## NbIrGe (space group P-6m2)
optB88-vdW results
atomic volume: 16 Å³ per atom
measured: NbIrGe (Pnma): volume 15.52 Å³/atom (diffraction)

## BiBa4AsO8 (space group Cmmm, #65)
DFT (PBEsol) results
atomic volume: 16 Å³ per atom

## fluorite calcium fluoride, relaxed from Immm
r2SCAN meta-GGA results
atomic volume: 14 Å³ per atom
measured: volume 13.50 Å³/atom (100 K, diffraction)

## Ca3SiO (space group Imma)
SevenNet-0 (machine-learned potential) results
atomic volume: 21 Å³ per atom
measured: Ca3SiO (Pnma): volume 20.98 Å³/atom (diffraction)

## Cr2V (space group I4/mmm, #139)
revTPSS results
atomic volume: 12 Å³ per atom

## YFrTe2 (space group P63/mmc, #194)
HSE06 hybrid DFT results
atomic volume: 40 Å³ per atom

## AuCa (space group Cmcm, #63)
HSE06 hybrid DFT results
atomic volume: 26 Å³ per atom

## Rb2Li2SSe (space group P4mm)
BLYP results
atomic volume: 27 Å³ per atom

## TiHf5S6 (space group P-62m, #189), +2% (0001) biaxial strain
r2SCAN meta-GGA results
atomic volume: 17 Å³ per atom

## K4IBrCl2F4 (space group Amm2, #38), -3% (001) biaxial strain
rev-vdW-DF2 results
atomic volume: 23 Å³ per atom

## Co2Mo (space group Cmcm, #63), external pressure of 10 GPa
HISS+SOC results
atomic volume: 11 Å³ per atom

## HgMgTe2 (space group Pmn21, #31)
BLYP results
atomic volume: 38 Å³ per atom

## Al3GaHf2 (space group R-3m, #166)
r2SCAN+SOC results
atomic volume: 17 Å³ per atom

## Zn5S2Se3 (space group Imm2, #44), uniaxial strain ε = -2.4% along [010]
DFT (PBEsol) results
atomic volume: 21 Å³ per atom

## MgV2O6 (space group C2/m)
PET-OMat-S (machine-learned potential) results
atomic volume: 14 Å³ per atom
measured: volume 11.28 Å³/atom (diffraction)

## Sn3Mg2 (space group R-3m, #166)
PET-OMat-S (machine-learned potential) results
atomic volume: 25 Å³ per atom